Calculated properties

DFT-r2SCAN gives ordered Cs0.75K1.25O (Cm) (treated as non-magnetic) a computed Eg^dir of 1.74 eV. DFT-r2SCAN gives Ac2CoNpO6 (P2_1/c) a computed Eg^dir of 1.59 eV. DFT-r2SCAN gives K2RuSbO6 (R-3) a computed Eg^dir of 0.90 eV. DFT-r2SCAN gives RbCrH4 (R3m) a computed Eg^dir of 2.61 eV. DFT-HSE06 predicts that orthorhombic NaTaO3 (Pnma) has a computed Eg^dir of 4.21 eV. Measurements on NaTaO3 (Pnma) find a band gap of 4.0 eV (perovskite, approximate). DFT-HSE06 predicts that Bi3O3(OH)Cl2 (P1) has a computed Eg^dir of 4.09 eV. DFT-HSE06 gives Lu2CdTiO6 (Cm) a computed Eg^dir of 4.52 eV. DFT-HSE06 predicts that LiAuI4 (C2/c) has a computed Eg^dir of 1.33 eV. DFT-r2SCAN gives SiO2 (Immm) a computed Eg^dir of 5.99 eV. Experimentally, SiO2 (P42/mnm) has an optical gap of 8.75 eV (single crystal, 290 K, optical absorption threshold). DFT-r2SCAN predicts that RbBaGdH6 (Pmn2_1) has a computed Eg^dir of 3.32 eV. DFT-HSE06 gives CsH (Ibam) a computed Eg^dir of 3.52 eV. Experiment gives CsH (Fm-3m) a band gap of 4.4 eV (at zero pressure). DFT-HSE06 predicts that YSiF7 (P2_1) has a computed Eg^dir of 10.19 eV. r2SCAN+rVV10 predicts that Pb2MnO2(AsO4) (P2_1/m) has a computed Eg^dir of 1.91 eV. DFT-HSE06 predicts that HeAlF3 (Pm-3m) has a computed Eg^dir of 12.07 eV. DFT-PBE gives Lu3Se4Cl (Cc) a computed Eg^dir of 2.09 eV. DFT-HSE06 gives spinel MgTi2O4 a computed Eg^dir of 2.00 eV. PBE0 predicts that ordered Rb0.5Li0.5AlSe2 (Cc) has a computed Eg^dir of 4.54 eV and a crystallographic density Dx of 3.48 g/cm³. DFT-r2SCAN gives ferroelectric LiNbO3 (R3c) a computed Eg^dir of 4.07 eV. Measurements on it find a smallest direct gap of 4.0 eV (single crystal, 298 K, direct transition). DFT-HSE06 gives Sr2MgO2Cl2 (P2_1/m) a computed Eg^dir of 5.09 eV. r2SCANh predicts that NaLi3TiO4 (I222) has a computed Eg^dir of 6.42 eV, a crystallographic density Dx of 2.56 g/cm³ and an energy above the lowest-energy combination of other phases of 96 meV atom⁻¹. DFT-HSE06 gives HfZr2O6 (P21/c) a computed Eg^dir of 5.34 eV. DFT-PBE gives Na3TaS4 (I-43m) a computed Eg^dir of 2.22 eV. DFT-HSE06 gives K3AgO2 (P4_2/mcm) a computed Eg^dir of 2.95 eV. r2SCANh gives LiCuSe (P4/nmm) a computed Eg^dir of 1.82 eV and a crystallographic density Dx of 5.23 g/cm³.